DFT results

1. Be₂Br₃Cl₃Cs₂ (P1): GGA-PBEsol bulk modulus 9 GPa
2. BeCd₂Mg₂Se₅ (Imm2): r²SCAN hole mass (harmonic mean over directions) 0.682 m_e
3. cadmium orthostannate (C2/m): EV93 hole mass (harmonic mean over directions) 1.448 m_e
4. Ca₂Pt₃Si (R3̄m): r²SCAN resistivity times mean free path, ρλ (along c) 8.343 10⁻¹⁶ Ω m²
5. Co₃CuTa₂ (R3̄m), shear strain of +4.5% between the [0001] and [11̄00] directions: GGA-PBEsol (remark: without LO-TO splitting) highest zone-center phonon frequency 405 cm⁻¹
6. GaO₃Si (P3̄1m): GGA-PBEsol lowest optical phonon at the zone centre (negative if imaginary) 182.9 cm⁻¹, mean electronic relative permittivity 3.553, mean lattice thermal conductivity at 300 K 40.01 W/(m K), lattice thermal conductivity across the c axis at 300 K 46.20 W/(m K), lattice thermal conductivity along the c axis at 300 K 27.64 W/(m K), mean lattice thermal conductivity at 300 K with a single isotope of each element 40.53 W/(m K)
7. AlIrMgRu (F4̄3m): TM volume 14 Å³ per atom
8. Al₃CuFe₂ (P4/mmm): GGA-PBEsol bulk modulus 170 GPa
9. SSeZn₂ (P3m1), [0001] axis strained uniaxially by +2.25%: LDA volume 20 Å³ per atom
10. CdIn2SnO6 (R3), +3% uniaxial strain along [1-100], other dimensions held: SevenNet-0 (machine-learned potential) energy relative to the unstrained cell 8.463 meV/atom, uniaxial stress, positive in tension 6.537 GPa
11. cadmium aluminum sulfide (P4̄2m): r²SCAN lowest optical phonon at the zone centre (negative if imaginary) 84.66 cm⁻¹
12. Mg2SnPbS2Se2 (Cm), -1% uniaxial strain along [001]: GGA-PBEsol volume 22 Å³ per atom
13. RhTa (P4/mmm): GGA-PBEsol density of states within about 0.4 eV of the Fermi level 0.764 states/eV per atom
14. BGaP₂ (P3m1): r2SCAN+D3(BJ) (remark: doubtful: it includes the strain energy of another functional's geometry) formation energy -0.2 eV per atom
15. anti-ReO3 cuprous nitride, [111] axis strained uniaxially by +1.5%: r²SCAN theoretical band gap 0.2 eV [experiment: unstrained Cu3N (Pm-3m): band gap = 1.75 eV]
16. Br₂CsF₄GeRb (I4̄m2): GGA-PBEsol bulk modulus 14 GPa
17. Al₃AsGaPSb₂ (Amm2): HSE theoretical smallest direct gap 1.007 eV
18. Ir₆NbTi (P4/mmm): r²SCAN theoretical band gap 0.0 eV
19. AsPRh₂Ti₂ (P4̄m2): GGA-PBEsol elastic constant C13 153.0 GPa, elastic constant C33 235.8 GPa, elastic constant C44 81.11 GPa, Poisson's ratio (Hill average) 0.346, longitudinal speed of sound in a polycrystal 6.092 km/s, transverse speed of sound in a polycrystal 2.957 km/s
20. stannite-type Cu₂GeTe₄Zn: BEEF-vdW volume 29 Å³ per atom
21. CdZn3O4 (R3m), at 3 GPa: r²SCAN theoretical smallest direct gap 0.533 eV [experiment: CdZn3O4 (alloy, P63mc): band gap = 2.46 eV (film, near-band-edge luminescence)]
22. Mo₂Ti₂Zr (R3̄m): MS0 (remark: doubtful: it includes the strain energy of another functional's geometry) formation energy -0.1 eV per atom
23. InNa₅O₄ (C2/m): r²SCAN theoretical band gap 1.2 eV
24. Ge₂MgPtSr (I4̄m2), +1.5% (001) biaxial strain: GGA-PBEsol (remark: without LO-TO splitting) highest zone-center phonon frequency 282 cm⁻¹
25. Bi₄CdPb₂Zn (I4̄): GGA-PBEsol lowest optical phonon at the zone centre (negative if imaginary) 13.29 cm⁻¹
26. AlGaSSe₂ (Cc): r²SCAN hole mass (harmonic mean over directions) 0.626 m_e
27. EuGe₂Ir (R3̄m): GGA-PBEsol (remark: doubtful: differences from other cells or methods may come from unequal k-meshes, smearings or other settings) elastic constant C44 58.44 GPa
28. Ga₄InSb₅ (R3m), +1.2% (0001) biaxial strain: PBE0 theoretical smallest direct gap 0.814 eV, energy relative to the unstrained cell 3.250 meV/atom, mean in-plane stress, positive in tension 1.423 GPa
29. CuHfMnRh (F4̄3m): LDA net magnetic moment 0.9 μB per atom
30. NaPS (P21/m): SevenNet-0 (machine-learned potential) lowest optical phonon at the zone centre (negative if imaginary) 39.80 cm⁻¹
31. Cd₂O₅Zn₃ (Cm), [100] axis strained uniaxially by +1.2%: HSE lowest optical phonon at the zone centre (negative if imaginary) 64.59 cm⁻¹
32. Au₄Bi₄SiSn (Pm), -0.75% (001) biaxial strain: r²SCAN (remark: without LO-TO splitting) highest zone-center phonon frequency 313 cm⁻¹